DFT results

| Formula | Symmetry | System | Theory | Remark | Result | measured |
|---|---|---|---|---|---|---|
| MnCo3 | R-3m | - | HLE17 | doubtful: the result may owe much to the strain of another method's geometry | maximum local spin moment 3.594 μB | Co0.75Mn0.25 (alloy, Fm-3m): ordered moment 0.6 μB (for Co, average moment) |
| trigonal In2AuNi | P-3m1, #164 | (11-20) slab, 6.2 Å thick | HISS | doubtful | WF 4.35 eV | - |